PdPtS2 (P2/m) / PBE (remark: doubtful) / Hill shear modulus: 26.68 GPa / Young's modulus (Voigt–Reuss–Hill average): 74.27 GPa / Poisson's ratio (Hill): 0.392 / speed of sound (longitudinal, polycrystalline): 4.354 km s⁻¹ / transverse sound velocity vt of the polycrystalline aggregate: 1.836 km s⁻¹ / θD from the mean sound velocity: 230.9 K
AgCuCl2 (P3m1), (11-20) surface, 5.9 Å film / PBE / E_vac − E_VBM: 5.56 eV
Al2In2N3P (Cm), (010) surface plane, 5.3 Å film / HSE06 / calculated lowest direct bandgap: 1.897 eV
PtZrSi2 (Pmma) / LDA / density of electronic states g(E) within roughly 0.4 eV on either side of the Fermi level: 0.521 states/eV per atom
NbAs (I41md) / PBE / average volume per atom: 17.7 A^3/atom; vs experiment: volume = 17.39 Å³/atom (diffraction)
ordered TiGe0.5Si1.5 (C2) / PBEsol / separation of the closest pair of atoms: 2.534 Å
As2S3 (P21/c), two-dimensional crystal, 1 layer / HSE06 / E_vac − E_VBM: 6.39 eV
ordered Cd0.5Zn0.5S0.5Se0.5 (P3m1) / PBE0@PBE / calculated electronic band gap: 2.71 eV; vs experiment: Cd0.5Zn0.5S0.5Se0.5 (wurtzite, P63mc): band gap = 2.45 eV (film, 300 K, optical transmission)
HInO2 (Pmn21), (100) surface, 6.7 Å film / HSE06@PBE / calculated lowest direct bandgap: 3.180 eV; vs experiment: HInO2 (Pmn21): optical gap = 3.7 eV (at an unstated temperature, by diffuse reflectance, on a powder)
orthorhombic ZnSiN2 (Pna21) / MACE-MPA-0+D3(BJ) (machine-learned potential) / average volume per atom: 10.4 A^3/atom
Li2GeO3 (Cmc21), (100) surface, 9.7 Å film / r²SCAN / calculated electronic band gap: 4.52 eV; vs experiment: bulk Li2GeO3 (Cmc21): optical gap = 6.0 eV
ordered Ta0.5Nb0.5Al3 (C2/m), neutral vacant Al site (Va_Al) (next to 8 Al, 2 Nb and 2 Ta), 24-atom cell, from the pure elements / PBEsol / defect formation enthalpy ΔHf: 2.38 eV